PET-OMat-S (machine-learned potential) run on rhombohedral Hg1 Mg6 S6 Se1 (space group No. 160) finished: formation energy from the elements = -1.2 eV per atom
DFT (PBEsol) run on orthorhombic As3 Sb1 Y4 (space group No. 65), with the lattice vectors of Sc4As3Sb finished: mean nearest-neighbour (NN) spacing = 2.727 Å, ⟨dNN⟩ (Y site, 6-fold coordination) = 2.759 Å
DFT-LDA run on tetragonal Au1 Mg1 P1 (space group No. 129) finished: volume per atom = 17 Å3/atom
r2SCAN meta-GGA run on monoclinic Hg1 Mo1 O4 (space group No. 15) finished: volume per atom = 14 Å3/atom; vs experiment: volume 13.58 Å³/atom (diffraction)
OFR2 run on orthorhombic Co1 Cu1 Pt1 (space group No. 44) finished: total magnetic moment per atom = 0.7 μB/atom
HSE06 hybrid DFT run on rhombohedral Al1 B4 N5 (space group No. 160), at 5 gigapascals finished: calculated minimum vertical band gap = 5.501 eV
DFT (PBEsol) run on orthorhombic Cd2 Hg1 S2 Se2 Zn1 (space group No. 25) finished: longitudinal wave speed cL in a polycrystal = 3.765 km/s, vt (polycrystal) = 1.776 km/s, elastic-constant Debye temperature TD = 203.6 K
DFT (PBEsol) run on tetragonal Nb2 Rh3 V1 (space group No. 123) (remark: without LO-TO splitting) finished: highest optical phonon frequency at Γ = 263 cm⁻¹
HSE06 hybrid DFT run on monoclinic Fe9 Ge1 (space group No. 12), at 10 gigapascals finished: calculated band gap Eg = 0.0 eV
r2SCAN meta-GGA run on monoclinic Ag2 H5 Na3 (space group No. 12) finished: lowest Γ-point phonon frequency excluding acoustic modes (imaginary reported as negative) = -507.7 cm⁻¹, ε∞ (isotropic average) = 4.010, n_avg (long-wavelength limit, mean over directions) = 2.002
DFT (PBEsol) run on trigonal Cu3 Li1 S1 Se1 (space group No. 156) (remark: without LO-TO splitting) finished: highest optical phonon frequency at Γ = 421 cm⁻¹
TASK run on TiSi3C4 (space group P3m1), +2.4% uniaxial strain along [0001], other dimensions held finished: calculated minimum vertical band gap = 1.861 eV
PET-MAD-S 1.6 (machine-learned potential) run on Tl2LiIrCl6 (space group I4/m) finished: lowest Γ-point phonon frequency excluding acoustic modes (imaginary reported as negative) = 31.38 cm⁻¹
mBEEF run on tetragonal Cu1 Hf1 Rh1 Zn1 (space group No. 119) finished: formation energy from the elements = -0.5 eV per atom
DFT (PBEsol) run on CsTlK2I4 (space group P2/m) finished: volume per atom = 46 Å3/atom
DFT (PBEsol) run on orthorhombic O1 Si1 Sr3 (space group No. 74) finished: bulk modulus = 51 GPa
r2SCAN meta-GGA run on tetragonal Cd1 Hg2 Mg1 S4 (space group No. 121) finished: volume per atom = 25 Å3/atom
DFT-LDA run on B11 TiAu, +2.25% [110]/[001] shear strain finished: DOS within ~0.2 eV of EF = 0.512 states/eV per atom, mean Fermi velocity ⟨vF⟩ = 4.231 10⁵ m/s, energy difference ΔE with respect to the unstrained lattice = 2.682 meV atom⁻¹, shear stress = 2.355 GPa
DFT (PBEsol) run on cubic spinel Ge3N4, ε_[001] = -1%, uniaxial finished: calculated band gap Eg = 2.0 eV
HSEsol run on trigonal In2 N1 P1 (space group No. 156) finished: volume per atom = 20 Å3/atom
r2SCAN meta-GGA run on trigonal La1 Mn1 O6 Sb1 (space group No. 149), biaxial ε∥ = -3%, (10-10) plane (remark: without LO-TO splitting) finished: highest optical phonon frequency at Γ = 717 cm⁻¹
HSE06 hybrid DFT run on tetragonal Cd1 Mg1 S2 (space group No. 115), biaxial ε∥ = -2.4%, (001) plane finished: calculated band gap Eg = 3.0 eV
HSE06+D3(BJ) run on trigonal Cl1 P1 S1 (space group No. 156) finished: calculated minimum vertical band gap = 1.819 eV, reciprocal of the direction-averaged inverse hole effective mass = 0.770 m_0
DFT-LDA run on hexagonal close-packed Al, +2.4% [1-100]/[0001] shear strain (remark: without LO-TO splitting) finished: highest optical phonon frequency at Γ = 330 cm⁻¹